tetragonal AlGa₃As₄ (P4̄m2, tetragonal) by DFT-PBEsol (remark: without LO-TO splitting) -> ω_max(Γ) 376 cm⁻¹
RhPt3 (Pm-3m) by rev-vdW-DF2 -> electronic DOS in a window of about ±0.4 eV centered on the Fermi energy 1.622 states/eV per atom, mixing energy relative to Pt and Rh in the Fm3̄m structure -15.32 meV atom⁻¹
defect chalcopyrite mercury gallium telluride (I4̄, tetragonal) by DFT-PBEsol -> average electron effective mass 0.08 mₑ
rhombohedral NaNGeO (R3m, rhombohedral) by vdW-DF2 -> average electron effective mass 0.32 mₑ
CaZn2Sb2 (P-3m1) by DFT-PBE -> electronic DOS in a window of about ±0.2 eV centered on the Fermi energy 0.036 states/eV per atom
antifluorite sodium selenide (Fm3̄m, cubic), [001] axis strained uniaxially by -3% by DFT (LDA) -> calculated direct band gap 2.038 eV
cubic Mo₂TiNb (Fm3̄m, cubic) by PET-OMAD-S (machine-learned potential) -> vL (polycrystal) 5.091 km/s, polycrystalline shear wave velocity 2.008 km/s, Debye temperature (elastic) 269.9 K
cubic In₂PdLi (Fm3̄m, cubic) by DFT-PBEsol -> atomic volume 17 Å3/atom
trigonal ZnBeS₂ (P3m1, trigonal), [0001] axis strained uniaxially by +2% by DFT (LDA) -> average electron effective mass 0.48 mₑ
ZB indium phosphide, [111] axis strained uniaxially by -1.2% by HSE03 -> calculated direct band gap 1.249 eV [experimental value: unstrained InP (zincblende, F-43m): band gap 1.42 eV (direct)]
rhombohedral ZnSiO₃ (zinc metasilicate) (R3̄c, rhombohedral) by DFT-PBEsol -> calculated band gap 2.4 eV
tetragonal Hg₂MgS₃ (I4̄m2, tetragonal) by DFT-PBE -> reciprocal of the direction-averaged inverse hole effective mass 0.184 mₑ
NaSrSb (P-62m) by PET-MAD-S 1.6 (machine-learned potential) (remark: doubtful) -> isotropic average of the lattice thermal conductivity tensor at 300 K 2.111 W m⁻¹ K⁻¹, phonon thermal conductivity κph in the plane normal to c at 300 K 1.847 W m⁻¹ K⁻¹, c-axis κ_lat at 300 K 2.640 W m⁻¹ K⁻¹, Tr(κL)/3 at 300 K with zero isotopic mass variance 2.118 W m⁻¹ K⁻¹
tetragonal Ca₂SrNSb (P4/mmm, tetragonal) by LAK -> average electron effective mass 0.19 mₑ
tetragonal BiCs (P4/mmm, tetragonal) by DFT-PBEsol -> atomic volume 38 Å3/atom
ZnO (F-43m) by DFT-PBE -> average electron effective mass 0.13 mₑ [experimental value: ZnO (wurtzite, P63mc): electron mass 0.28 m_e (isotropic)]
ZrTi3N2 (Amm2) by DFT-PBEsol -> lowest zone-center optical phonon frequency (negative if imaginary) 73.10 cm⁻¹, λ 0.358, conduction-electron mean free path at 300 K 5.287 nm
hexagonal Nb₂TaCN₂ (P6̄m2, hexagonal) by DFT-PBEsol -> (ρλ)_c 45.21 10⁻¹⁶ Ω m², Poisson's ratio (Hill) 0.241, vL (polycrystal) 7.574 km/s, polycrystalline shear wave velocity 4.423 km/s, Debye temperature (elastic) 659.9 K
wurtzite mercury sulfide (P6₃mc, hexagonal) by PET-OMAD-S (machine-learned potential) -> heat of formation -0.2 eV atom⁻¹ [experimental value: HgS (cinnabar (red), P3121): formation enthalpy -13.9 kcal/mol]
trigonal AlGaBAs₃ (P3m1, trigonal), +3% biaxial strain parallel to (112̄0), zero out-of-plane strain by DFT (LDA) (remark: doubtful: the gap is so narrow that the bands may be crossed or inverted) -> calculated direct band gap 0.121 eV
wurtzite boron phosphide by mBJ -> calculated band gap 1.9 eV [experimental value: BP (adamantine, F-43m): band gap 2.0 eV (300 K)]
TaVWC2 (R3m), on the lattice of HfVWC2 by DFT-PBE -> electronic DOS in a window of about ±0.2 eV centered on the Fermi energy 0.689 states/eV per atom
W2Al3 (I4/mmm) by PET-OMAD-S (machine-learned potential) -> heat of formation 0.1 eV atom⁻¹
β-W-type InNb₃ by DFT (r2SCAN) -> atomic volume 19 Å3/atom [experimental value: volume 18.64 Å³/atom (diffraction)]